[mBEEF] CuO3Si [Pmma] (remark: not the ground state): calculated largest gap near E_F = 1.638 eV, calculated HOMO-LUMO energy gap ΔE_HL = 1.498 eV [observed: CuO3Si (dehydrated dioptase, R-3): band gap 3.52 eV (powder, 300 K, UV-VIS reflectance)]
[DFT-r2SCAN] Sc-Ni-Cu compound ScNi2Cu4 [I4/mmm], lutetium atom occupying a scandium lattice site, 1 in 4: DOS within ~0.4 eV of E_F = 0.626 states/eV per atom
[DFT-HSE06] CN4Nb3Ti2 [P-6m2], neutral vacant carbon site, 40-atom cell, from the pure elements (remark: doubtful: it includes the strain energy of another functional's geometry): E_f = 0.5 eV
[PET-OMat-S (machine-learned potential)] Hg2As3Br [C2/c], Ga substituting for Hg, 1 in 12: substitution energy = -0.4 eV
[DFT-PBEsol] Bi2Ge2Te5 [P1], neutral vacant tellurium site (site 6 of 10), 36-atom cell, from the pure elements: E_f = 1.4 eV
[DFT (LDA)] fcc Zr: DOS within ~0.4 eV of E_F = 1.499 states/eV per atom
[DFT-r2SCAN] copper zirconium sulfide Cu2ZrS3, selenium atom occupying a sulfur lattice site (next to 2 Cu and 2 Zr) in a sheet, 1 in 18: unit cell dimension a = 3.662 Å, b-axis lattice constant = 11.00 Å, z_max − z_min of the atomic positions = 3.202 Å, avg. dopant–NN distance (4 neighbors) = 2.567 Å, change in the in-plane area per atom = 0.282 %
[DFT-r2SCAN] strontium cerium iodide SrCeI4 [C2/c], (100) surface, 4.2 Å film: largest atomic spin magnetic moment = 1.587 μ_B